Computed values

Crystal & Space group & Case & observed & Functional & Remark & Result \\
\hline
SiGe & P$\bar{3}$m1, trigonal & - & - & DFT (r2SCAN) & - & average volume per atom 21 Å3/atom \\
BaNiLiGa & R3m & - & - & hybrid DFT (HSE06) & - & theoretical electronic band gap 0.0 eV \\
Mg$_{2}$La$_{2}$Sb$_{2}$N & I4/mmm, tetragonal & - & - & PET-OMAD-S (machine-learned potential) & - & Voigt–Reuss–Hill shear modulus 21.05 GPa; polycrystalline Young's modulus (Hill) 56.89 GPa; elastic stiffness c11 97.16 GPa; elastic stiffness c12 67.41 GPa; elastic stiffness c13 30.27 GPa; elastic stiffness c33 123.3 GPa \\
RbIF2 & P63/mmc & - & - & r²SCAN+D3(BJ) & doubtful: it includes the strain energy of another functional's geometry & ΔE$_{f}$ -2.1 eV atom⁻¹ \\
PdCu3 & P63/mmc & - & PdCu3 (Fm-3m): band gap 0 eV (a metal, no gap) & r²SCAN+rVV10 & - & theoretical electronic band gap 0.0 eV \\
CsGeSe3 & P-1 & - & - & DFT (r2SCAN) & - & frequency of the lowest Γ-point optical mode (negative values denote imaginary frequencies) 36.24 1/cm; one-third of the trace of the high-frequency dielectric tensor 5.339; polarization-averaged long-wavelength refractive index 2.311 \\
TaAlCo$_{4}$ & F$\bar{4}$3m, cubic & - & - & PET-OMat-S (machine-learned potential) & - & frequency of the lowest Γ-point optical mode (negative values denote imaginary frequencies) 29.10 1/cm \\
La$_{2}$PtPdP$_{2}$ & P$\bar{6}$m2, hexagonal & +2% isotropic strain within the (0001) plane & - & hybrid DFT (HSE06) & - & frequency of the lowest Γ-point optical mode (negative values denote imaginary frequencies) 71.99 1/cm \\
InAl$_{3}$Sb$_{4}$ & I$\bar{4}$2m, tetragonal & - & - & PET-OMAD-S+D3(BJ) (machine-learned potential) & - & average volume per atom 29 Å3/atom \\
Na$_{2}$ThAu$_{2}$Te$_{4}$ & C2/m, monoclinic & - & - & DFT-PBEsol & - & frequency of the lowest Γ-point optical mode (negative values denote imaginary frequencies) 28.44 1/cm \\
Mo$_{2}$GaC & P$\bar{6}$m2, hexagonal & - & - & TPSS & - & D(E) averaged from about 0.2 eV below to about 0.2 eV above E$_{F}$ 0.577 states/eV per atom; Fermi velocity averaged over the Fermi surface 3.679 10⁵ m/s; ΔE relative to R3m 50.01 meV/atom \\
TiSi$_{4}$C$_{5}$ & R3m, rhombohedral & - & - & PET-OMat-S+D3(BJ) (machine-learned potential) & - & Voigt–Reuss–Hill shear modulus 98.93 GPa; polycrystalline Young's modulus (Hill) 255.1 GPa; elastic stiffness c11 419.9 GPa; elastic stiffness c12 107.0 GPa; elastic stiffness c13 72.94 GPa; elastic stiffness c33 471.9 GPa \\
FeGa2S4 & P-42m & - & - & hybrid DFT (HSE06) & not the ground state & highest spin magnetic moment among all atomic sites 3.540 μB \\
Al$_{3}$P$_{2}$Sb & I$\bar{4}$m2, tetragonal & - & - & DFT-PBEsol & - & average volume per atom 23 Å3/atom \\
YNi$_{2}$Ga & R$\bar{3}$m, rhombohedral & - & - & SevenNet-l3i5 (machine-learned potential) & - & Voigt–Reuss–Hill shear modulus 37.59 GPa; polycrystalline Young's modulus (Hill) 100.2 GPa; elastic stiffness c11 179.6 GPa; elastic stiffness c12 90.68 GPa; elastic stiffness c13 62.52 GPa; elastic stiffness c33 128.5 GPa \\
BaZnIn & C2/m, monoclinic & - & - & r²SCAN+SOC & - & average volume per atom 29 Å3/atom \\
PtIr2CuAl4 & P4mm & - & - & DFT-PBEsol & - & bulk resistivity at room temperature 18 μΩ·cm \\
CaHAs & Pnma, orthorhombic & - & - & DFT (LDA) & - & CBM effective mass 0.42 mₑ \\
C54 TiGe2 & Fddd & -1% biaxial strain in the (001) plane & - & PBEsol+DMFT & - & highest long-lived on-site d-electron moment in the paramagnetic (PM) phase 0.078 μB; highest instantaneous on-site magnetic moment of the d electrons 1.639 μB; mass enhancement factor 1.112 \\
γ-TaNO & - & +1.2% isotropic strain within the (100) plane & unstrained TaNO (C2/m): optical gap 2.15 eV (roughly, at an unstated temperature) & hybrid DFT (HSE06) & - & theoretical electronic band gap 3.2 eV \\
Cs$_{2}$MgI$_{4}$ & I4/mmm, tetragonal & - & - & r²SCAN+D3(BJ)-ATM & - & directional harmonic mean hole mass ⟨1/m$_{h}$*⟩⁻¹ 0.900 mₑ; highest phonon frequency at q = 0 for the cell used in the calculation 171.7 1/cm \\
mercuric oxide & R3m, rhombohedral & - & HgO (Imm2): volume 16.13 Å³/atom (diffraction) & vdW-DF2 & doubtful: it relaxed to a cell whose proportions differ from the given one's by over 8% & average volume per atom 20 Å3/atom \\
AlSiTe3 & P-31m & - & - & optB86b-vdW & - & theoretical direct gap E$_{g}$,dir 1.186 eV \\
Ga2Te3 & I41md & - & - & DFT-PBEsol & without LO-TO splitting & maximum zone-center phonon frequency (no LO-TO splitting) 252 1/cm \\